With AM05, we obtain for CsCeCdSe3 (space group Cmcm) a formation energy from the elements of -1.28 eV per atom. With BEEF-vdW, we obtain for cubic BaZrO3 (space group Pm-3m) a formation energy from the elements of -3.35 eV per atom. When BaZrO3 (Pm-3m) is measured, the formation enthalpy is -1780 kJ/mol (298 K, Barin's thermochemical tables). Calculations on B4C (space group Cm) with vdW-DF3-opt2 yield a formation energy from the elements of -0.12 eV per atom. Experimentally, B4C (R-3m) has a formation enthalpy of -71 kJ/mol (298 K). Calculations on B2 HfCo (space group Pm-3m) with DFT (LDA) yield a formation energy from the elements of -0.42 eV per atom. When it is measured, the formation enthalpy is -85.7 kJ/mol (by direct synthesis calorimetry). Calculations on L21 Pd2ZrSn with PBE0 yield a formation energy from the elements of -0.93 eV per atom. Calculations on TlHgCl3 (space group Pnma) with vdW-DF3-opt2 yield a formation energy from the elements of -0.93 eV per atom. Calculations on CaAlSiN3 (space group Cc) with r²SCAN-L yield a formation energy from the elements of -1.42 eV per atom. With optB88-vdW, we obtain for Li2GeO3 (space group Cmc21) a formation energy from the elements of -2.16 eV per atom. Calculations on Ba2YInTe5 (space group Cmc21) with SCAN yield a formation energy from the elements of -1.50 eV per atom. Calculations on zincblende ZnSe with rVV10 yield a formation energy from the elements of -0.68 eV per atom. Experimentally, ZnSe (F-43m) has a formation enthalpy of -163 kJ/mol (298 K). Calculations on cubic FeS2 with r²SCAN-L yield a formation energy from the elements of -0.55 eV per atom. When it is measured, the formation enthalpy is -174.89 kJ/mol. With SCAN, we obtain for K3SmAs2S8 (space group C2/c) a formation energy from the elements of -1.09 eV per atom. Calculations on Bi4Ge3O12 (space group I-43d) with vdW-DF-cx yield a formation energy from the elements of -1.55 eV per atom. Calculations on CsOH (space group Cmc21) with RPBE yield a formation energy from the elements of -1.18 eV per atom. When CsOH (Cmcm) is measured, the formation enthalpy is -416.2 kJ/mol (298.15 K). Calculations on CuSO4 (space group Pnma) with r²SCAN+D3 yield a formation energy from the elements of -1.23 eV per atom. Experimentally, it has a formation enthalpy of -769.9 kJ/mol (orthorhombic, 298 K). With hybrid DFT (HSE06), we obtain for La10OSe14 (space group I41/acd) a formation energy from the elements of -2.39 eV per atom. Calculations on ScCl3 (space group R-3) with revTPSS (remark: it relaxed far from the starting structure) yield a formation energy from the elements of -2.20 eV per atom. In the lab, it shows a formation enthalpy of -925.1 kJ/mol (298 K). Calculations on Pb3(B3O7)(NO3) (space group Pnma) with revTPSS yield a formation energy from the elements of -1.57 eV per atom. Calculations on SrHI3O9 (space group P21/c) with LAK yield a formation energy from the elements of -0.98 eV per atom. With r²SCAN+D3, we obtain for Ba3NiSb2O9 (space group P63mc) a formation energy from the elements of -2.31 eV per atom. With BEEF-vdW, with its ensemble's spread, we obtain for YAu2 (space group I4/mmm) a formation energy from the elements of -0.86 eV per atom. As measured, it has a formation enthalpy of -253.8 kJ/mol (high-temperature direct synthesis calorimetry). Calculations on cubic Laves phase GdAl2 with vdW-DF2 yield a formation energy from the elements of -0.51 eV per atom. Calculations on paramelaconite (Cu4O3) with r²SCAN+D4 yield a formation energy from the elements of -0.65 eV per atom. Calculations on ilmenite-type CoTiO3 with MS2 yield a formation energy from the elements of -2.35 eV per atom. In experiments on CoTiO3 (R-3), the formation enthalpy is -1208 kJ/mol (298 K, Kubaschewski's thermochemical tables).